DFT-HSE06 predicts that LaRhBN in P4/nmm (remark: doubtful: it includes the strain energy of another functional's geometry) has an enthalpy of formation of -1.2 eV per atom.
SevenNet-l3i5 (machine-learned potential) gives barium gallate (BaGa<sub>2</sub>O<sub>4</sub>) in I4<sub>1</sub>/a, no. 88 a single-crystal elastic constant C44 of 15.21 GPa, a polycrystalline Poisson's ratio ν (Hill average) of 0.401, a longitudinal wave speed c<sub>L</sub> in a polycrystal of 4.649 km/s, a transverse elastic wave velocity in the polycrystal of 1.887 km/s and a Debye temperature Θ<sub>D</sub> from the average sound velocity of 260.1 K.
PET-OMAD-S (machine-learned potential) predicts that InZnAgLi in F-43m, no. 216 has a lowest zone-centre optic mode frequency (negative when imaginary) of 107.8 1/cm.
DFT-HSE06 gives SnGaPt<sub>4</sub> in P4/mmm, no. 123 a computed E<sub>g</sub> of 0.0 eV.
DFT-PBEsol predicts that Cr2FeAl in Pmmm (remark: doubtful) has a DOS near E<sub>F</sub> (about ±0.4 eV) of 0.937 states/eV per atom, a DOS spin polarization near E<sub>F</sub> of -38.67 % and a largest atomic spin magnetic moment of 1.299 μ_B.
SOGGA gives Al<sub>3</sub>Ga<sub>2</sub>P<sub>2</sub>Sb<sub>3</sub> in R3m, no. 160 a V/N of 25 A^3/atom.
SevenNet-l3i5 (machine-learned potential) predicts that Hf5Cd in P4/mmm (-1% uniaxial strain along [100]) (remark: without LO-TO splitting) has a highest Γ-point phonon frequency of 129 1/cm.
DFT-r2SCAN predicts that MgCa<sub>2</sub>SrO<sub>4</sub> in Cmmm, no. 65 (remark: doubtful: the cell and its end members may not have kept one structure) has an alloy formation enthalpy from the Cmmm parent compounds Ca<sub>3</sub>MgO<sub>4</sub> and Sr<sub>3</sub>MgO<sub>4</sub> of -5.100 meV/atom.
PET-OMAD-S (machine-learned potential) gives LaInSe2 in P21/m a lowest zone-centre optic mode frequency (negative when imaginary) of 45.68 1/cm.
DFT-PBEsol gives TaVCu6Zn4 in I4/mmm a DOS near E<sub>F</sub> (about ±0.4 eV) of 0.488 states/eV per atom.
DFT-r2SCAN predicts that Rh<sub>3</sub>Nb<sub>2</sub>Mg in P4/mmm, no. 123 has a mass density of 9.315 g cm⁻³, a mean distance to the closest neighbouring atom of 2.725 Å, a cell length a of 2.934 Å, a c-axis length of 10.74 Å and a mean Nb-site bond distance (CN = 8) of 2.757 Å.
HSEsol gives In6SbPTe4 in C2/m a DOS near E<sub>F</sub> (about ±0.4 eV) of 0.251 states/eV per atom.
r2SCAN+rVV10 gives InTl<sub>3</sub>Fr<sub>2</sub>Cl<sub>6</sub> in Amm2, no. 38 an enthalpy of formation of -1.5 eV per atom.
HISS+SOC gives Al<sub>6</sub>CuIr in P4/mmm, no. 123 a DOS near E<sub>F</sub> (about ±0.2 eV) of 0.295 states/eV per atom.
DFT-r2SCAN predicts that SnRb<sub>2</sub>Cl<sub>2</sub>Br<sub>4</sub> in C2/m, no. 12 (remark: without LO-TO splitting) has a highest Γ-point phonon frequency of 292 1/cm.
DFT-r2SCAN predicts that MoBaF<sub>6</sub> in R-3, no. 148 has a DOS spin polarization near E<sub>F</sub> of 100 % and a largest atomic spin magnetic moment of 1.295 μ_B.
DFT-HSE06 gives LuScSe2 in P4/mmm a K<sub>0</sub> of 89 GPa.
MS0 gives PbSn<sub>2</sub>Si in C2, no. 5 (at the lattice parameters of Sn<sub>2</sub>GeSi) a DOS near E<sub>F</sub> (about ±0.2 eV) of 0.019 states/eV per atom.
DFT-PBEsol gives RuYSi in P4/nmm, no. 129 a K<sub>0</sub> of 113 GPa.
DFT (LDA) gives cherepanovite (rhodium monoarsenide) a V/N of 15 A^3/atom. In experiments on it, the volume is 15.09 Å³/atom (diffraction).
DFT-r2SCAN gives iron digermanide (FeGe<sub>2</sub>) in I4/mcm, no. 140 (under 3 GPa pressure) a cell length a of 5.860 Å, a c-axis length of 4.869 Å, a mass density of 7.989 g cm⁻³, a mean distance to the closest neighbouring atom of 2.498 Å, a shortest Ge–neighbor distance in the first coordination shell of 2.529 Å and a first-shell Ge bond distance (max.) of 3.135 Å. In experiments on FeGe2 (tetragonal, I4/mcm) at ambient pressure, the density is 7.7 g/cm³. In experiments on FeGe2 (C16 type, I4/mcm) at ambient pressure, a = 5.911, c = 5.001 Å.
HISS predicts that LuInSe2 in R3m (+1% biaxial strain in the (0001) plane, other dimensions held) has a computed direct band gap of 2.401 eV, a total energy per atom referenced to zero strain of 1.653 meV/atom and a mean in-plane stress σ<sub>∥</sub> (positive = tensile) of 0.937 GPa.
DFT-r2SCAN predicts that gold monochloride (AuCl) in I4<sub>1</sub>/amd, no. 141 has a cell length a of 6.909 Å, a c-axis length of 8.624 Å and a mass density of 7.500 g cm⁻³. In the lab, it shows a = 6.743, c = 8.694 Å (tetragonal) and a density of 7.6 g/cm³.
DFT-r2SCAN gives NbTa<sub>2</sub>Mg<sub>3</sub>N<sub>6</sub> in C2/m, no. 12 a V/N of 10 A^3/atom.